DFT results

Compound & Space group & System & experiment & Functional & Remark & Calculated minimum direct band gap [eV] \\
\hline
GaAlAsSb & R3m, No. 160 & (0001)-plane biaxial strain: +1.6%, cell clamped out of plane & - & HSE06@PBE & - & 0.696 \\
wurtzite BeO & P63mc & +1.6% uniaxial strain along [0001], other dimensions held & unstrained BeO (P63mc): band gap 10.6 eV & HSE06@PBE & - & 9.319 \\
Ba$_{2}$TiSnO$_{6}$ & P4/mmm, No. 123 & +2.4% uniaxial strain parallel to [001] & - & DFT (PBEsol) & - & 2.765 \\
TiSiN2O & Cc & - & - & GW (G0W0 from PBE) & - & 4.360 \\
HfSn3S7Se & P3m1 & - & - & LDA (VWN) & - & 0.979 \\
cubic KBH$_{4}$ & F$\bar{4}$3m, No. 216 & - & - & r2SCAN meta-GGA & - & 6.798 \\
W$_{3}$MoSe$_{4}$Te$_{4}$ & Pmm2, No. 25 & +2% strain along the [001] axis, no transverse cell relaxation & - & PBE0@PBE & - & 1.904 \\
ordered GaTe$_{0.25}$Se$_{0.75}$ & P3m1, No. 156 & (0001) biaxial strain, ε = +1.6% & - & PBE+D3(BJ) & doubtful: the gap is so narrow that the bands may be crossed or inverted & 0.137 \\
antifluorite Mg$_{2}$Ge & - & - & smallest direct gap 1.64 eV & HSE06@PBE & - & 1.727 \\
W$_{2}$Mo$_{2}$S$_{7}$Se & Pm, No. 6 & -1% uniaxial strain parallel to [010] & - & PBE+D3(BJ) & - & 1.322 \\
Sc$_{2}$InN$_{3}$ & P$\bar{3}$m1, No. 164 & (0001)-plane biaxial strain: +3%, cell clamped out of plane & - & DFT-LDA & - & 2.141 \\
YAlN$_{2}$ & R$\bar{3}$m, No. 166 & - & - & AM05 & - & 2.006 \\
cubic BaTiO$_{3}$ & - & (001) biaxial strain, ε = -3% & unstrained BaTiO3 (Pm-3m): band gap 3.41 eV (thermal gap from high-temperature equilibrium conductivity (above 600 C), conductivity minimum vs PO2) & GW (G0W0 from PBE) & - & 3.216 \\
Lu2InGaO6 & P-3m1 & - & - & HSE06 hybrid DFT & - & 2.788 \\
phenacite-type Ge$_{3}$N$_{4}$ & - & (0001)-plane biaxial strain: +2.4%, cell clamped out of plane & - & HSE06@PBE & - & 2.747 \\
ScGaAlN$_{3}$ & P3m1, No. 156 & - & - & PBE0 & - & 4.048 \\
W$_{2}$MoO$_{9}$ & Cmmm, No. 65 & - & - & PBE0@PBE & - & 3.209 \\
SnSiO3 & R32 & - & - & DFT-LDA & doubtful: the gap is so narrow that the bands may be crossed or inverted & 0.018 \\
ordered Al$_{1.5}$In$_{0.5}$O$_{3}$ & Pc, No. 7 & - & - & DFT (PBEsol) & - & 3.582 \\
cubic perovskite LaAlO$_{3}$ & - & +3% uniaxial strain parallel to [110] & unstrained LaAlO3 (R-3c): band gap 5.6 eV (single crystal, optical measurement) & GW (G0W0 from PBE) & - & 4.453 \\
NaC & I4$_{1}$/acd, No. 142 & - & - & PBEsol+D3(BJ) & - & 3.366 \\
Bi2ScAlO6 & P4/mmm & - & - & HSEsol & - & 2.146 \\
cubic CsPbCl$_{3}$ & - & - & - & r2SCAN meta-GGA & - & 2.526 \\
HfZr2TiO8 & Pm & -1.5% biaxial strain in the (010) plane & - & HSE06 hybrid DFT & - & 4.652 \\
HfSnO4 & Cmmm & +1.2% uniaxial strain along [001] & - & HSE06@PBE & - & 4.117 \\
ordered Sc$_{0.5}$In$_{0.5}$N & P4/mmm, No. 123 & - & - & DFT-LDA & - & 1.013 \\
cubic SrHfO3 & Pm-3m & at 8 GPa & SrHfO3 (Pnma): band gap 6.1 eV (film, spectroscopic ellipsometry) & WC & - & 3.900 \\
Be$_{5}$ZnO$_{6}$ & Cm, No. 8 & - & - & RPBE & - & 4.212 \\
ordered WS$_{1.75}$Se$_{0.25}$ & P3m1, No. 156 & (0001)-plane biaxial strain: +1%, cell clamped out of plane & - & PBE+D3(BJ) & - & 1.244 \\
Ba$_{2}$OTe & R$\bar{3}$m, No. 166 & (11$\bar{2}$0) biaxial strain, ε = +1.5% & Ba2OTe (P4/nmm): optical gap 2.93 eV (for light polarised perpendicular to c, at an unstated temperature, by optical absorption, on a thin flake of a single crystal) & DFT (PBE) & - & 1.451 \\
RuGe & F$\bar{4}$3m, No. 216 & - & RuGe (B20 cubic, P213): band gap 0.15 eV (ceramic, electrical resistivity) & r2SCAN meta-GGA & - & 0.339 \\
GeTe & - & sheet & - & rev-vdW-DF2 & - & 0.960 \\